PET-MAD-S 1.6 (machine-learned potential) predicts that IrCuAl<sub>2</sub> (P4/mmm) has a volume of 13.2 Å³ per atom.

Stillinger-Weber (force field) predicts that ordered Cd<sub>0.5</sub>Hg<sub>0.25</sub>Zn<sub>0.25</sub>S (P3m1) (-3% uniaxial strain along [11-20]) has a volume of 23.2 Å³ per atom.

DFT-PBE gives bcc iron a volume of 11.6 Å³ per atom. Measurements on it find a volume of 11.78 Å³/atom (298 K, diffraction).

PET-OMAD-S (machine-learned potential) predicts that Cd4Se3Te (P3m1) (+2.4% biaxial strain in the (0001) plane) has a volume of 30.4 Å³ per atom.

rigid-ion Morse (force field) gives Ba<sub>3</sub>ZrTi<sub>2</sub>O<sub>9</sub> (Cmmm) (-1.5% uniaxial strain along [100]) a volume of 13.4 Å³ per atom.

DFT-PBEsol predicts that V2RuFe (P4/mmm) (-0.8% biaxial strain in the (100) plane) has a volume of 12.3 Å³ per atom.

PET-OMat-S (machine-learned potential) gives rutile NiF2 (P42/mnm) (+1.2% biaxial strain in the (001) plane) a volume of 11.7 Å³ per atom. In the lab, unstrained NiF2 (P42/mnm) shows a volume of 11.11 Å³/atom (diffraction).

DFT-PBEsol gives diamond-cubic Ge (Fd-3m) (at 8 GPa) a volume of 20.9 Å³ per atom. As measured, Ge (Fd-3m) at ambient pressure has a volume of 22.64 Å³/atom (298 K, diffraction).

DFT-PBE predicts that Ti<sub>2</sub>AlN<sub>3</sub> (P-3m1) (at 8 GPa) has a volume of 9.0 Å³ per atom.

rev-vdW-DF2 gives In<sub>2</sub>PI (P-6m2) (at 4 GPa) a volume of 29.7 Å³ per atom.

PBE+U gives Cs<sub>2</sub>In<sub>2</sub>Cr<sub>2</sub>O<sub>7</sub> (P-31m) a volume of 15.2 Å³ per atom.

DFT (LDA) predicts that ordered GeTe<sub>0.25</sub>Se<sub>0.75</sub> (R3m) (at 4 GPa) has a volume of 21.2 Å³ per atom.